Simulation summary

CdPb₂TeO₆ [R-3, No. 148] was studied in DD-r²SCANH with spin-orbit coupling, where its theoretical band-gap energy equals 4.0 eV.
InCd₂LuS₄ [P-3m1, No. 164] was studied in HSE06 hybrid DFT, where its theoretical band-gap energy equals 1.9 eV.
lead hafnium oxide (PbHfO₃) [R3c, No. 161] was studied in DD-r²SCANH with spin-orbit coupling, where its theoretical band-gap energy equals 4.3 eV. Experimentally, PbHfO3 (perovskite, Pbam) has a band gap of 3.4 eV (optical measurement).
Within HSE06 hybrid DFT, Zr₃N₂I₄ [P3m1, No. 156] is found to have a theoretical band-gap energy of 0.0 eV.
Within r2SCAN meta-GGA, TlAg2RhF6 [R3] is found to have a theoretical band-gap energy of 1.9 eV.
Within DD-r²SCANH with spin-orbit coupling, lithium calcium germanate (Li₂CaGeO₄) [I-42m, No. 121] is found to have a theoretical band-gap energy of 8.0 eV.
palladium monosulfide (PdS) [P4₂/mmc, No. 131] was studied in HSE06 hybrid DFT, where its theoretical band-gap energy equals 1.0 eV. As measured, PdS (P42/m) has a band gap of 1.6 eV (approximate, n-type).
Ti₅ON₄ [Immm, No. 71] was studied in r2SCAN meta-GGA, where its theoretical band-gap energy equals 0.0 eV.
Within r2SCAN meta-GGA, Ba3Nb16O23 [Cmmm] is found to have a theoretical band-gap energy of 0.0 eV.
Within r2SCAN meta-GGA, Ga₃Cu₄Ta₆ [Pnma, No. 62] is found to have a theoretical band-gap energy of 0.0 eV.
YbPd3S4 [Pm-3n] was studied in r2SCAN meta-GGA, where its theoretical band-gap energy equals 0.0 eV.
ZrNiBa₂O₆ [Fm-3m, No. 225] was studied in HSE06 hybrid DFT, where its theoretical band-gap energy equals 2.0 eV.